Simulation summary

In the lab, LaOBiS2 (P4/nmm) shows an optical gap of 1.0 eV (from a Tauc plot that assumes a direct transition, at an unstated temperature, by diffuse reflectance, on a powder). When tetragonal LaOBiS₂ (uniaxially strained by +1.5% along [110], zero transverse strain) is calculated with r2SCAN+rVV10, the theoretical min. direct gap is 1.105 eV. When rhombohedral Y₃Sc₃GaN₇ (R3m) is calculated with SCAN, the theoretical min. direct gap is 1.411 eV. In the lab, InN (wurtzite, P63mc) shows a band gap of 0.7 eV (298 K, approximate). When B1 InN is calculated with LDA, the theoretical min. direct gap is 1.250 eV. When monoclinic Y₆ScAlN₈ (C2/m) is calculated with LDA (remark: doubtful: the gap is so narrow that the bands may be crossed or inverted), the theoretical min. direct gap is 0.359 eV. In experiments on unstrained Si3N4 (P31c), the optical gap is 5.6 eV (powder, diffuse reflectance edge). When α-Si3N4 (P31c) (+1.5% biaxial strain in the (0001) plane, other dimensions held) is calculated with PBE, the theoretical min. direct gap is 4.474 eV. We ran GW (G0W0 from PBE) on cubic SrZrO₃ (Pm-3m) and found that its theoretical min. direct gap is 5.221 eV. When hexagonal MoWTe₄ (P-6m2) is calculated with PBE, the theoretical min. direct gap is 0.807 eV. As measured, In0.5Ga0.5N (alloy, wurtzite, P63mc) has a band gap of 1.75 eV (film, 295 K, optical absorption). When trigonal InGaN₂ (P3m1) (uniaxially strained by -3% along [11-20], zero transverse strain) is calculated with PBE+D3, the theoretical min. direct gap is 0.222 eV. When cubic CsSrF₃ (Pm-3m) is calculated with HSEsol, the theoretical min. direct gap is 8.514 eV. When trigonal MgCdZn₂O₄ (P3m1) ((0001) biaxial strain, ε = -2.25%) is calculated with r²SCAN, the theoretical min. direct gap is 0.761 eV. When Sc3GaN4 (P4/mmm) is calculated with PBEsol (remark: doubtful: the gap is so narrow that the bands may be crossed or inverted), the theoretical min. direct gap is 0.119 eV. When ZnHgTe2 (R3m) (+1% biaxial strain in the (0001) plane) is calculated with r2SCAN+SOC (remark: doubtful: the gap is so narrow that the bands may be crossed or inverted), the theoretical min. direct gap is 0.121 eV. When trigonal Ge₂SbScTe₅ (P3m1) is calculated with PBE0, the theoretical min. direct gap is 1.264 eV. In experiments on unstrained GaP (F-43m), the smallest direct gap is 2.76 eV (E0 transition). When zinc-blende GaP (F-43m) (on the lattice of AlP) is calculated with PBE0, the theoretical min. direct gap is 3.246 eV. We ran HSE06@PBE on tetragonal Sr₃Hf₂SnO₉ (P4/mmm) and found that its theoretical min. direct gap is 4.710 eV. We ran HSE06 on orthorhombic SiGe (Pmma) (uniaxially strained by -2.4% along [001]) and found that its theoretical min. direct gap is 0.972 eV. We ran r²SCAN on orthorhombic Rb₂TaNbO₆ (Pmm2) and found that its theoretical min. direct gap is 2.895 eV. We ran HSE06 on a sheet of PbPtSe4 and found that its theoretical min. direct gap is 0.885 eV. We ran PBE0@PBE on PbGeO2 (Cm) (at 8 GPa) and found that its theoretical min. direct gap is 2.425 eV. When In3AlPAs3 (Pm) is calculated with HSE06, the theoretical min. direct gap is 1.157 eV. Experiment gives unstrained HfO2 (monoclinic, P21/c) a smallest direct gap of 5.61 eV (powder, 300 K, diffuse reflectance). We ran r²SCAN on HfO2 (P42/nmc) (+1.6% biaxial strain in the (001) plane, other dimensions held) and found that its theoretical min. direct gap is 4.662 eV. We ran PBE0 on 4H-Ge ((0001) biaxial strain, ε = +1.5%) (remark: doubtful: the step to a band edge, which was taken from another method's bands, may not hold here) and found that its theoretical min. direct gap is 0.578 eV. Experimentally, BAs (F-43m) has a smallest direct gap of 4.12 eV (298 K, ellipsometry). We ran HSE06@PBE on w-BAs and found that its theoretical min. direct gap is 3.003 eV. When tetragonal BaCaTi₂O₆ (P4/mmm) is calculated with HSEsol, the theoretical min. direct gap is 3.530 eV.